Computed values

## TiSnS<sub>4</sub> in C2/m, No. 12, two-dimensional crystal, 1 monolayer
r2SCAN results
theoretical lowest direct bandgap: 1.002 eV

## Cu<sub>4</sub>OS in P-43m, No. 215
PBE+U results
theoretical lowest direct bandgap: 1.602 eV

## Si<sub>3</sub>N<sub>4</sub>, slab cut parallel to the (0001) plane, t ≈ 7 Å, outermost N atoms replaced with P
HSE06@PBE results
theoretical lowest direct bandgap: 3.075 eV

## diamond-cubic Ge, (001) surface, 10.1 Å slab, dangling bonds saturated with H
PBE results
theoretical lowest direct bandgap: 0.923 eV

## InGaPAs in Cm, No. 8, (010) surface, thickness t = 8.2 Å
HSE06@PBE results
theoretical lowest direct bandgap: 1.891 eV

## chalcopyrite CuInSe<sub>2</sub>, (110) surface, thickness t = 8.3 Å
PBEsol results
theoretical lowest direct bandgap: 0.577 eV
experimental value: bulk CuInSe2 (chalcopyrite, I-42d): band gap = 1.01 eV (300 K)

## Sr<sub>2</sub>TiSnO<sub>6</sub> in P4/mbm, No. 127
optB88-vdW results
theoretical lowest direct bandgap: 2.002 eV

## thortveitite-type In<sub>2</sub>Ge<sub>2</sub>O<sub>7</sub> in C2/m, No. 12, (110) surface, thickness t = 5.3 Å
PBE results
theoretical lowest direct bandgap: 1.678 eV
experimental value: bulk In2Ge2O7 (C2/m): band gap = 4.43 eV

## GaAlInP<sub>3</sub> in P3m1, No. 156, (11-20) surface, thickness t = 4.0 Å
PBEsol results
theoretical lowest direct bandgap: 2.079 eV

## YVO4 in I41/amd
RPBE results
theoretical lowest direct bandgap: 2.996 eV
experimental value: band gap = 3.78 eV (optical absorption)

## ZnSeO<sub>4</sub> in P2/c, No. 13, (001) surface, thickness t = 9.6 Å
PBEsol results
remark: doubtful: the cells may differ in a second way, such as a distortion that only some of them made, so their differences needn't come from the stated change
theoretical lowest direct bandgap: 2.823 eV

## PbSnO2 in P21/m, sheet, 2 layers
HSE06@PBE results
theoretical lowest direct bandgap: 2.864 eV

## MgGeP2 in Pna21
HSE06 results
theoretical lowest direct bandgap: 2.432 eV
experimental value: MgGeP2 (sphalerite, F-43m): band gap = 2.0 eV

## CdHgZnTe<sub>3</sub> in Cm, No. 8, (010) surface, thickness t = 4.6 Å
PBEsol results
theoretical lowest direct bandgap: 1.712 eV

## Ga<sub>2</sub>Al<sub>3</sub>As<sub>4</sub>Sb in R3m, No. 160, (11-20) surface, thickness t = 8.2 Å
PBE+D3 results
theoretical lowest direct bandgap: 1.309 eV

## LaAgO<sub>2</sub> in R-3m, No. 166
HSE06@PBE results
theoretical lowest direct bandgap: 4.427 eV

## 2H-SiC, (10-10) surface, 5.4 Å slab, dangling bonds saturated with H
r2SCAN results
theoretical lowest direct bandgap: 3.990 eV
experimental value: bulk SiC (cubic, F-43m): smallest direct gap = 6.0 eV (300 K)

## 4H-SnS2 in P63mc, sheet, 1 layer
HSE06 results
theoretical lowest direct bandgap: 2.746 eV
experimental value: bulk SnS2 (CdI2 type, P-3m1): smallest direct gap = 2.88 eV (single crystal, forbidden direct transitions, optical absorption)

## Sb<sub>2</sub>Se<sub>2</sub>Te in R3m, No. 160, two-dimensional crystal, 1 monolayer
r2SCAN+D3(BJ) results
theoretical lowest direct bandgap: 1.104 eV

## W2SSe3 in C2/m, sheet, 2 layers
HSE06@PBE results
theoretical lowest direct bandgap: 1.959 eV

## zinc-blende SnC in F-43m, (110) surface, 8.9 Å film, hydrogen-capped
HSE06+D3(BJ) results
theoretical lowest direct bandgap: 2.693 eV

## GaP, (110) film, about 10 Å thick, with As for the outermost P
HSE06@PBE results
theoretical lowest direct bandgap: 2.200 eV

## CdSnMoO<sub>6</sub> in P312, No. 149
HSE06@PBE results
theoretical lowest direct bandgap: 3.839 eV

## Ge<sub>2</sub>SiH, two-dimensional crystal
HSE06 results
theoretical lowest direct bandgap: 1.651 eV

## Ca<sub>2</sub>SrPBi in P4/mmm, No. 123, (110) surface, thickness t = 12.3 Å
PBE results
theoretical lowest direct bandgap: 0.554 eV

## In<sub>4</sub>Te<sub>2</sub>SeS in Pm, No. 6, two-dimensional crystal, number of layers: 2
PBE+D3(BJ) results
theoretical lowest direct bandgap: 0.721 eV

## In3Ga2P4As in R3m, (11-20) surface, 8.2 Å film
LDA results
theoretical lowest direct bandgap: 1.329 eV

## cubic SrF2 in Fm-3m, (111) surface, 10.0 Å film
HSE06@PBE results
theoretical lowest direct bandgap: 8.489 eV

## GeSiO<sub>4</sub> in Cmmm, No. 65
PBE0@PBE results
theoretical lowest direct bandgap: 5.804 eV

## Si-I, (111) surface, 15.8 Å slab, dangling bonds saturated with H
PBE results
theoretical lowest direct bandgap: 1.596 eV
experimental value: bulk Si (Fd-3m): smallest direct gap = 3.5 eV (298 K, at zone centre)

## LiMgN, slab cut parallel to the (101) plane, with a thickness of about 12 Å
HSE06 results
theoretical lowest direct bandgap: 2.122 eV

## CdZnTe<sub>2</sub> in I-42d, No. 122, (110) surface, thickness t = 11.1 Å
PBEsol results
theoretical lowest direct bandgap: 1.467 eV